Q: What does r2SCAN+rVV10 give for Br₆PoRu (space group P1̄) (remark: the magnetic order is undecided)?
A: The largest atomic magnetic moment is 0.58 μ_B, the μ0M is 0.02 T, the abs((N_↑ − N_↓)/(N_↑ + N_↓)) at EF is 99 % and the energy change from FM to the most stable non-FM ordering is 0.0 meV per magnetic atom.

Q: What does r²SCAN give for the vanadium nickel boride VNiB (space group Pnma)?
A: The K0 is 280 GPa.

Q: What does r²SCAN give for InZrN (space group R-3m)?
A: The D_calc is 6.47 g/cm³, the formation energy with respect to competing phases is 176 meV per atom, the cohesive energy is 5.42 eV atom⁻¹ and the total DOS at the Fermi energy is 0.32 per eV per atom.

Task: estimate the r²SCAN result for the copper platinum zirconium oxide Cu₂PtZrO₅ (space group Pnma).
Answer: E_form -1.58 eV atom⁻¹

Task: estimate the r2SCAN+rVV10 result for the LiOH·H₂O(110) surface (space group C2/m).
Answer: surface energy per unit area 0.40 J m⁻²

Q: What does r2SCAN, harmonic give for calcium scandium oxide (space group Pnma)?
A: The lowest zone-centre optical mode frequency calculated with r2SCAN (negative if imaginary) is 106 cm^-1, the highest optical phonon frequency at the Gamma point calculated with r2SCAN without LO/TO splitting is 693 cm^-1, the ω_min at cell-doubling q-points (r2SCAN, negative if imaginary) is 66 cm^-1, the wavenumber of the largest imaginary mode at the r²SCAN level (written as negative, 0 if absent) is 0 cm^-1, the phonon cutoff frequency from r2SCAN is 716 cm^-1 and the average phonon frequency ⟨ω⟩ calculated with r2SCAN is 349 cm^-1.

Task: estimate the r²SCAN result for Fe₂GeS₈Zn₃ (space group Aem2).
Answer: largest atomic magnetic moment 3.44 μ_B, μ0M 0.00 T and energy change from FM to the most stable non-FM ordering -452 meV per magnetic atom

Q: What does r2SCAN+U give for MgO (space group Fm-3m)?
A: The D_calc is 3.60 g/cm³.
As measured, it has a density of 3.58 g/cm³ (magnesia).

Task: estimate the r2SCAN+rVV10 result for Mn2Rh2S5 (space group Pbcn).
Answer: largest atomic magnetic moment 4.02 μ_B, μ0M 0.00 T and energy change from FM to the most stable non-FM ordering -129 meV per magnetic atom

Q: What does r²SCAN give for FeGa2Sn (space group Cm)?
A: The D_calc is 6.33 g/cm³, the formation energy with respect to competing phases is 82 meV per atom, the cohesive energy is 3.40 eV atom⁻¹ and the total DOS at the Fermi energy is 0.24 per eV per atom.

Q: What does r2SCAN+rVV10 give for tainiolite (F₂KLiMg₂O₁₀Si₄)?
A: The volume is 11.6 Å^3/atom.

Task: estimate the r²SCAN result for orthorhombic calcium metastannate.
Answer: K0 166 GPa
In the lab, it shows a bulk modulus of 162.6 GPa (single crystal, single-crystal X-ray diffraction under pressure).

Q: What does r²SCAN give for Ga7Ge2 (space group Cmce)?
A: The computed bandgap energy is 0.00 eV.

Task: estimate the r2SCAN+rVV10 result for the titanium tungsten sulfide TiWS₄ (space group Cm).
Answer: volume 18.4 Å^3/atom

Task: estimate the r2SCAN+rVV10 result for Bi₂S₅Si (space group P1̄).
Answer: computed bandgap energy 2.10 eV

Q: What does r2SCAN+rVV10 give for NbP₂Se₇ (space group R3̄c)?
A: The D_calc is 4.34 g/cm³, the formation energy with respect to competing phases is 210 meV per atom, the cohesive energy is 3.43 eV atom⁻¹ and the total DOS at the Fermi energy is 0.55 per eV per atom.